Formula & Space group & Case & Theory & Remark & Result & experiment \\
\hline
GeBi2S2Te2 & - & sheet & PBE & - & calculated smallest valence-to-conduction band gap at the same k-point 1.067 eV & - \\
orthorhombic Bi4 S3 Te3 & Immm, No. 71 & - & MACE-MPA-0 (machine-learned potential) & without LO-TO splitting & highest Γ-point phonon frequency 202 cm⁻¹ & - \\
YSc2InN4 & I-4m2 & +1.6% uniaxial strain along [110] & PBEsol & - & average Poisson strain -0.345 % & - \\
Ta3TiC4 & Pmmm & -1.5% uniaxial strain along [010] & PET-MAD-S 1.6 (machine-learned potential) & - & V/N 10.7 Å3/atom & - \\
cubic Li1 O2 Rb3 & Pn-3m, No. 224 & - & r²SCAN+rVV10 & doubtful: it includes the strain energy of another functional's geometry & formation energy -1.04 eV atom⁻¹ & - \\
monoclinic Nb1 Ru1 S4 & P21/c, No. 14 & pressurized to 5 GPa & LDA & - & calculated energy gap 0.00 eV & - \\
GaAl2BN4 & P3m1 & at 12 GPa & PBEsol & - & cell length a 2.960 Å; lattice parameter c 9.628 Å; crystal density 4.330 g/cc; mean nearest-neighbour (NN) spacing 1.745 Å; d_min(Ga–first shell) 1.864 Å; distance from gallium to the furthest atom in its first coordination sphere 1.900 Å & - \\
RuCo4Si10 & Immm & -0.75% biaxial strain in the (001) plane & PBE & - & density of states within about 0.4 eV of the Fermi energy 0.418 states/eV per atom; strain energy 1.203 meV atom⁻¹; average of the two in-plane principal stresses (tension taken as positive) -1.983 GPa & - \\
TiSnSe4 & - & sheet, +0.8% biaxial strain in its plane & PET-MAD-S 1.6 (machine-learned potential) & - & strain energy 1.200 meV atom⁻¹; mean in-plane 2D stress (positive = tensile) 0.595 N/m & - \\
LaIr5 & P6/mmm & on the lattice of LaCu5 & revTPSS & - & density of states within about 0.2 eV of the Fermi energy 1.050 states/eV per atom & - \\
tetragonal C1 Hf1 Mo1 N1 & I-4m2, No. 119 & - & PBEsol & - & V/N 10.9 Å3/atom & - \\
w-BN & P63mc, No. 186 & (10-10) plane strained biaxially by -2% & HSE06@PBE & - & calculated smallest valence-to-conduction band gap at the same k-point 9.741 eV & BN (hexagonal layered, P63/mmc): smallest direct gap 6.36 eV (film, 300 K, photocurrent excitation spectroscopy) \\
orthorhombic Hf1 O4 Zr1 & Cmmm, No. 65 & +6.75% shear deformation between [100] and [010] & PBE & - & strain energy 7.276 meV atom⁻¹; shear stress 2.672 GPa & - \\
orthorhombic Al4 As2 Ga1 P3 & Imm2, No. 44 & - & GFN1-xTB (tight binding) & - & V/N 21.7 Å3/atom & - \\
Pt3In2 & P63/mmc & -1.5% uniaxial strain along [0001] & LAK & - & strain energy 1.689 meV atom⁻¹; uniaxial stress (+ tensile, − compressive) -1.874 GPa & - \\
Hg2SSe & P3m1 & +2.4% biaxial strain in the (0001) plane & Stillinger-Weber (force field) & - & lowest Γ-point phonon frequency excluding acoustic modes (imaginary reported as negative) 49.59 cm⁻¹ & - \\
trigonal Be1 Cd1 Se1 Te1 & P3m1, No. 156 & - & SCAN & - & calculated energy gap 1.57 eV & - \\
tetragonal La1 N2 Sc1 & P4/mmm, No. 123 & constrained to the LaLuN2 lattice & LDA & - & mean nearest-neighbour (NN) spacing 2.485 Å; average of the 6 shortest interatomic distances from the Sc site 2.486 Å & - \\
orthorhombic O6 Sn1 Ti2 & C222, No. 21 & - & PBE & doubtful & hole eff. mass (directional harmonic avg.) 2.821 m0 & - \\
NiPSe3 & R3 & +1.5% biaxial strain in the (0001) plane & r²SCAN+rVV10 & - & V/N 21.9 Å3/atom & - \\
trigonal As1 O6 Pb1 Sb1 & P-31c, No. 163 & (0001) plane strained biaxially by +1.2% & PBEsol & - & hole eff. mass (directional harmonic avg.) 0.671 m0; strain energy 3.385 meV atom⁻¹; average of the two in-plane principal stresses (tension taken as positive) 3.470 GPa & - \\
trigonal Cu1 F6 Mg1 V1 & P-31c, No. 163 & - & PBE+U & - & magnetic moment 0.22 μB per atom & - \\
tetragonal Cu1 Ge1 Se2 & P4mm, No. 99 & - & r²SCAN+rVV10 & - & density of states within about 0.2 eV of the Fermi energy 0.323 states/eV per atom; mean Fermi velocity ⟨vF⟩ 6.428 10⁵ m/s & - \\
B1 LiH & - & (111) plane strained biaxially by -1.2% & PBEsol & - & cell length a 3.950 Å; crystal density 0.856 g/cc; mean nearest-neighbour (NN) spacing 1.975 Å; d_min(H–first shell) 1.975 Å; distance from hydrogen to the furthest atom in its first coordination sphere 1.975 Å; ε⊥ (normal to the (111) plane) 0.110 % & unstrained LiH (Fm-3m): density 0.78 g/cm³ (288 to 293 K); unstrained LiH (rock-salt, Fm-3m): a = 4.069 Å (single crystal, 298 K, deuteride, 7LiD isotopic composition, x-ray diffraction) \\